Zr3Si (space group Pm-3n) was studied in r2SCAN, where its maximum local magnetic moment equals 0.11 Bohr magnetons, its magnetization equals 0.10 T and its modulus of the electron spin polarization P(E_F) equals 9 %.
NaUN2 (space group R-3m) was studied in HSE06, where its maximum local magnetic moment equals 0.92 Bohr magnetons, its magnetization equals 0.00 T and its ferromagnetic stabilization energy relative to the lowest competing magnetic order equals -10 meV per magnetic atom.
Within HSE06+D3, Ni2SeBr2 (space group P-3m1) is found to have a maximum local magnetic moment of 1.51 Bohr magnetons, a magnetization of 0.00 T and a ferromagnetic stabilization energy relative to the lowest competing magnetic order of -159 meV per magnetic atom.
LiFePt2 (space group P4/mmm) was studied in r2SCAN, where its maximum local magnetic moment equals 3.45 Bohr magnetons, its magnetization equals 0.88 T, its modulus of the electron spin polarization P(E_F) equals 48 % and its ferromagnetic stabilization energy relative to the lowest competing magnetic order equals 5 meV per magnetic atom.
Rb6Fe2Ge5As7 (space group R3m) was studied in PBEsol, where its maximum local magnetic moment equals 1.85 Bohr magnetons, its magnetization equals 0.00 T, its modulus of the electron spin polarization P(E_F) equals 1 % and its ferromagnetic stabilization energy relative to the lowest competing magnetic order equals -44 meV per magnetic atom.
La2NiMnO6 (space group Fm-3m) was studied in PBE, where its maximum local magnetic moment equals 2.55 Bohr magnetons, its magnetization equals 0.50 T and its ferromagnetic stabilization energy relative to the lowest competing magnetic order equals 60 meV per magnetic atom. When La2NiMnO6 (P21/c) is measured, the net moment is 0.495 μB/atom (roughly, at 5 K, from the saturation magnetisation, on a polycrystal). When La2NiMnO6 (double perovskite) is measured, the ordered moment is 3 μB (ceramic, for Mn, neutron diffraction).
Within r²SCAN+rVV10, K2CrBr4 (space group C2/m) is found to have a maximum local magnetic moment of 3.55 Bohr magnetons, a magnetization of 0.00 T and a ferromagnetic stabilization energy relative to the lowest competing magnetic order of -5 meV per magnetic atom.
YScGe (space group Pnma) was studied in r2SCAN, where its maximum local magnetic moment equals 0.56 Bohr magnetons, its magnetization equals 0.31 T, its modulus of the electron spin polarization P(E_F) equals 4 % and its ferromagnetic stabilization energy relative to the lowest competing magnetic order equals 37 meV per magnetic atom.
MgFeCo (space group Imma) was studied in PBE, where its maximum local magnetic moment equals 2.27 Bohr magnetons, its magnetization equals 0.99 T, its modulus of the electron spin polarization P(E_F) equals 36 % and its ferromagnetic stabilization energy relative to the lowest competing magnetic order equals 85 meV per magnetic atom.
Within r²SCAN+U, Mn3WO6 (space group R-3) is found to have a maximum local magnetic moment of 4.14 Bohr magnetons, a magnetization of 0.00 T and a ferromagnetic stabilization energy relative to the lowest competing magnetic order of -13 meV per magnetic atom. When Mn3WO6 (Ni3TeO6-type, R3) is measured, the ordered moment is 4.4 μB (for Mn, 5 K, neutron powder diffraction).
MgCoNi (space group Imma) was studied in r2SCAN, where its maximum local magnetic moment equals 1.86 Bohr magnetons, its magnetization equals 0.61 T, its modulus of the electron spin polarization P(E_F) equals 39 % and its ferromagnetic stabilization energy relative to the lowest competing magnetic order equals 25 meV per magnetic atom.
ThMn2Si2 (space group I4/mmm) was studied in r²SCAN+rVV10, where its maximum local magnetic moment equals 3.32 Bohr magnetons, its magnetization equals 0.00 T, its modulus of the electron spin polarization P(E_F) equals 0.0 % and its ferromagnetic stabilization energy relative to the lowest competing magnetic order equals -110 meV per magnetic atom. When ThMn2Si2 (I4/mmm) is measured, the ordered moment is 1.75 μB (tetragonal, for Mn).
Within r²SCAN+U, Rb2MnV2O7 (space group P42/mnm) is found to have a maximum local magnetic moment of 4.03 Bohr magnetons, a magnetization of 0.00 T and a ferromagnetic stabilization energy relative to the lowest competing magnetic order of -1 meV per magnetic atom.
Ba2CuV2O8 (space group C2/m) was studied in r²SCAN+U (remark: the magnetic order is undecided), where its maximum local magnetic moment equals 0.66 Bohr magnetons, its magnetization equals 0.00 T and its ferromagnetic stabilization energy relative to the lowest competing magnetic order equals 0.0 meV per magnetic atom.
Fr2MnF5 (space group C2) was studied in r²SCAN+U+rVV10 (remark: the magnetic order is undecided), where its maximum local magnetic moment equals 3.27 Bohr magnetons, its magnetization equals 0.30 T and its ferromagnetic stabilization energy relative to the lowest competing magnetic order equals 0.0 meV per magnetic atom.
Within r²SCAN+U+rVV10, MnFe3O5 (space group Cmcm) is found to have a maximum local magnetic moment of 4.14 Bohr magnetons, a magnetization of 0.13 T and a ferromagnetic stabilization energy relative to the lowest competing magnetic order of -114 meV per magnetic atom.